DFT results

Formula; Space group; Case; Functional; Result; measured
CrSi2-type tantalum digermanide; -; compare: mixture; PBEsol; band gap in PBEsol 0.00 eV; band gap 0 eV (C40, a metal, no gap)
NaGaSnS4; I-4, no. 82; -; HSE06; volume 26 Å³/atom; -
MgHg4Te5; I-4, no. 82; -; HSE06; theoretical band gap 0.6 eV; -
Zr4Co2In5; P2/m, no. 10; -; r2SCAN+rVV10; magnetic moment 0.0 μB/atom; -
MnAlF5; Cmcm, no. 63; -; HSE06; volume 12 Å³/atom; volume 12.03 Å³/atom (diffraction)
Na2GeSe3; P2_1/c, no. 14; -; r2SCAN; "lattice thermal conductivity along a at 300 K by the Boltzmann equation in r2SCAN 0.62 W/(m K); lattice thermal conductivity along b at 300 K by the Boltzmann equation in r2SCAN 0.48 W/(m K); lattice thermal conductivity along c at 300 K by the Boltzmann equation in r2SCAN 0.71 W/(m K); free path beyond which half of the heat is carried at 300 K by the Boltzmann equation in r2SCAN 12.3 nm; mean lattice thermal conductivity with one isotope of each element at 300 K by the Boltzmann equation in r2SCAN 0.61 W/(m K); share of the heat-carrying phonons' scattering that is by four-phonon collisions at 300 K by the Boltzmann equation in r2SCAN 17.2 %"; -
PdSe2O5; C2/c, no. 15; -; HSE06+D3; theoretical band gap 3.0 eV; -
Fe2BiO; I4_1/amd, no. 141; -; r2SCAN; bulk modulus 85 GPa; -